DFT results

formula; symmetry; system; theory; remark; result; expt.
cubic Hf3N4; #220; -; DFT-HSE06; -; "calculated widest gap near the Fermi level 1.953 eV; calculated gap between filled and empty levels 1.953 eV"; "band gap = 1.8 eV (cubic Th3P4 type, nearly direct; spectroscopy combined with theory, soft X-ray spectroscopy)"
Ga2AlBP4; #156; neutral v_Ga (site 1 of 2), cell size N_atoms = 32; DFT-HSE06; doubtful: the moment doesn't fit the electron count, so bands are partly filled on this k-mesh; "calculated widest gap near the Fermi level 0.292 eV; calculated gap between filled and empty levels 0.000 eV; net spin moment of the cell 1.5 μB; largest spin moment on one atom 0.364 μB"; -
Rb4KH5; R-3m; -; DFT-HSE06; -; "calculated widest gap near the Fermi level 3.978 eV; calculated gap between filled and empty levels 3.978 eV"; -
Hf2PtS6; P-3m1; neutral Hf-on-Pt antisite, 36-atom cell; HSE06+D3(BJ); -; "calculated widest gap near the Fermi level 1.478 eV; calculated gap between filled and empty levels 1.478 eV"; -
Cd3Zn3S4Te2; #156; neutral v_Te (site 2 of 2), cell size N_atoms = 36; HSE12s; -; "calculated widest gap near the Fermi level 1.384 eV; calculated gap between filled and empty levels 1.384 eV"; -
wurtzite ZnTe; -; Ta_Zn, substitution level 1/18; DFT-HSE06; doubtful; calculated widest gap near the Fermi level 0.898 eV; ZnTe (P63mc): band gap = 2.3 eV (nanostructure, micro-photoluminescence of single nanowires at room temperature)
SiO2; #182; -; evGW0@r2SCAN; -; "calculated widest gap near the Fermi level 9.057 eV; calculated gap between filled and empty levels 9.057 eV"; SiO2 (phase not stated): band gap = 9.0 eV (300 K)
RbCuO; #139; Cd_Cu, substitution level 1/12; DFT (LDA); -; "calculated widest gap near the Fermi level 0.471 eV; calculated gap between filled and empty levels 0.000 eV"; -
MgZn2O3; #164; Ga_Zn (site 2 of 2), substitution level 1/16; DFT-HSE06; -; "calculated widest gap near the Fermi level 2.919 eV; calculated gap between filled and empty levels 0.000 eV"; MgZn2O3 (alloy, P63mc): band gap = 3.99 eV (film, optical transmission)
Sn4S6SeTe; #160; -; DFT-HSE06; -; "calculated widest gap near the Fermi level 0.993 eV; calculated gap between filled and empty levels 0.993 eV"; -
CsY2F7; #65; -; DFT-HSE06; -; "calculated widest gap near the Fermi level 8.816 eV; calculated gap between filled and empty levels 8.816 eV"; -
ordered AlP0.25As0.75; #121; Sb_P, substitution level 1/5; DFT-HSE06; -; "calculated widest gap near the Fermi level 1.968 eV; calculated gap between filled and empty levels 1.968 eV"; -
SbSeCl; -; I_Cl in a sheet, substitution level 1/12; DFT-HSE06; -; "calculated widest gap near the Fermi level 1.880 eV; calculated gap between filled and empty levels 1.880 eV"; -
Ba2H2O2ClI; #156; Se_Cl, substitution level 1/4; DD-PBE0; -; "calculated widest gap near the Fermi level 4.172 eV; net spin moment of the cell 1 μB; largest spin moment on one atom 0.526 μB"; -
CsK2ScP2O8; #164; neutral v_P, cell size N_atoms = 28; DFT-HSE06; doubtful: the cell's symmetry or starting geometry may have kept it from a lower structure; "calculated widest gap near the Fermi level 1.992 eV; calculated gap between filled and empty levels 0.000 eV; net spin moment of the cell 5 μB; largest spin moment on one atom 1.574 μB"; -
AgSbO3; C2/m; neutral Ag-on-Sb antisite, 30-atom cell; r2SCAN+D4; -; "calculated widest gap near the Fermi level 0.457 eV; calculated gap between filled and empty levels 0.457 eV"; undoped AgSbO3 (phase not stated): band gap = 2.3 eV